Computed values

Calculations on CeZnIn (P63/mmc) (+0.75% biaxial strain in the (11-20) plane) with HSEsol yield a computed band gap Eg of 0.0 eV.
Calculations on Co4Si (I4/m, tetragonal) (NSP calculation) with DFT-r2SCAN yield a computed band gap Eg of 0.0 eV.
With DFT-HSE06, we obtain for YTaN2O (Pmc21) (at 5 GPa) a computed band gap Eg of 3.6 eV. Experimentally, YTaN2O (alloy, Pnma) at ambient pressure has a band gap of 2.1 eV (diffuse reflectance).
With DFT-HSE06, we obtain for NiTlTe (C2/m) (on the lattice of NiTlSe) (remark: doubtful: it relaxed to a cell whose proportions differ from the given one's by over 8%) a computed band gap Eg of 0.0 eV.